| crystal | symmetry | system | experiment | theory | remark | result |
|---|---|---|---|---|---|---|
| WSSe | - | 2D form, uniaxially strained in-plane by +1%, normal to a shortest lattice vector | - | GFN1-xTB (tight binding) | - | lowest optical phonon at the zone centre (negative if imaginary) 96.75 cm⁻¹ |
| Al3NP2 | P3m1 | - | - | r²SCAN | - | hole mass (harmonic mean over directions) 0.397 m_e |
| InGaS2 | P-6m2 | - | - | PBE+D3(BJ) | - | calculated band gap 1.0 eV |
| TaFeO4 | Cmm2 | - | TaFeO4 (P42/mnm): ordered moment 2.96 μB (for Fe, 77 K) | LAK | not the ground state | largest spin moment on one atom 4.203 μB |
| CdPbS2O6 | Pm | - | - | revPBE | - | hole mass (harmonic mean over directions) 1.614 m_e |
| TaInK4Cl12 | R-3m | (0001)-plane biaxial strain: -3% | - | GGA-PBEsol | - | lattice constant a 6.832 Å; lattice constant c 35.92 Å; density 3.010 g/cm³; mean distance to the nearest neighbour 2.584 Å; shortest distance from Ta to its first shell of neighbours 2.353 Å; longest distance from Ta to its first shell of neighbours 2.353 Å |
| SnSi4C5 | P3m1 | -2.4% biaxial strain in the (0001) plane | - | GFN1-xTB (tight binding) | - | volume 11 Å³/atom |
| Ni3Pd | Fm-3m | - | - | GGA-PBEsol | - | volume 12 Å³/atom |
| HfBa4O6 | R-3c | uniaxially strained by +1.5% along [0001], zero transverse strain | - | GGA-PBEsol | - | mean distance to the nearest neighbour 2.353 Å; shortest distance from Hf to its first shell of neighbours 2.119 Å; longest distance from Hf to its first shell of neighbours 2.119 Å |
| Ni2CrP2O8 | P21/c | - | - | PBE+U | - | net moment 0.0 μB/atom |
| ordered Ga0.875Al0.125P | P3m1 | (0001)-plane biaxial strain: -2% | - | GGA-PBE | - | calculated smallest direct gap 1.860 eV |
| GaIn3Te2Se2 | P3m1 | (0001)-plane biaxial strain: +1.6% | - | HSE06@PBE | doubtful: the step to a band edge, which was taken from another method's bands, may not hold here | calculated band gap 0.0 eV |
| Pt | - | at 6 gigapascals | Pt (Fm-3m) at ambient pressure: volume 15.08 Å³/atom (diffraction) | GFN1-xTB (tight binding) | - | volume 17 Å³/atom |
| ZrSiC2 | P3m1 | uniaxially strained by +3% along [1-100], zero transverse strain | - | HSE06@PBE | - | calculated band gap 1.4 eV |
| Zr2Ru3N5 | R-3m | - | - | PET-OMat-S (machine-learned potential) | - | lowest optical phonon at the zone centre (negative if imaginary) -156.5 cm⁻¹ |
| SnMgPb4Te6 | P-3m1 | - | - | MACE-MPA-0 (machine-learned potential) | without LO-TO splitting | top optical phonon 198 cm-1 |